First-principles data

[r²SCAN] iron cobalt gallium germanide Fe4Co8Ga3Ge [No. 166]: shear modulus of elasticity = 105 GPa, E = 269 GPa
[r2SCAN+rVV10] cesium holmium cadmium telluride CsHoCdTe3 [No. 63] (remark: 4f moments left out): net magnetic moment μ = 0.00 Bohr magnetons per atom
[r²SCAN] SrMg3GeN4 [No. 8]: ion-clamped dielectric constant (r²SCAN) = 5.20
[Boltzmann equation in r2SCAN+U] calcium manganese tin oxide CaMn2SnO6 [No. 146]: κ_C/(κ_P + κ_C) at T = 300 K (r2SCAN+U phonon BTE) = 4.00 %, r2SCAN+U BTE mode-averaged phonon linewidth normalized by frequency at 300 K = 1.70 %
[r²SCAN] chalcopyrite AgGaS2 [I-42d]: smallest principal value of the conduction-band effective mass tensor = 0.18 m_e, m*_e along the heaviest axis = 0.20 m_e, energy separation to the next conduction band at the CBM = 1.56 eV, minimum energy separation to the next conduction band for states near the CBM = 1.50 eV, energy of the lowest opposite-spin conduction state above the conduction band minimum = 0.00 eV, minimum eigenvalue of the hole effective-mass tensor = 0.71 m_e
[r2SCAN+U] orthorhombic erbium manganite: cell volume per atom = 11.1 Å3/atom [lab value: ErMnO3 (P63cm): volume 12.32 Å³/atom (293 K, diffraction)]
[r2SCAN+rVV10] Na13Cd2 [P-1]: width of the energy window where the principal components of Re ε differ in sign = 0.00 eV, chroma √(a*² + b*²) = 1, perceptual lightness L* = 96, color coordinate a* = 0.00, CIE 1976 colour parameter b* = 1, lowest of the three principal plasma energies = 4.04 eV
[isotropic Eliashberg theory in r2SCAN] BaPd2In3 [P6/mmm], spin-orbit: if heavy: superconducting critical temperature T_c from the isotropic Eliashberg equations = 3.1 K
[r²SCAN] LiPd3In4 intermetallic [No. 166]: cell volume per atom = 17.6 Å3/atom
[Boltzmann equation in r2SCAN+rVV10] copper iron iodide Cu2FeI4 [No. 121]: off-diagonal share of the lattice thermal conductivity at 300 K from r2SCAN Boltzmann transport = 3.74 %, average phonon linewidth-to-frequency ratio at 300 K from the Boltzmann transport equation with r2SCAN = 2.84 %
[r²SCAN] iridium indium boride Ir2InB2 [No. 65]: net magnetic moment μ = 0.00 Bohr magnetons per atom
[HSE06 with spin-orbit coupling where it matters, at 300 K] rock salt lead(II) telluride, carriers: holes: HSE06 hole DOS mass = 0.19 m_e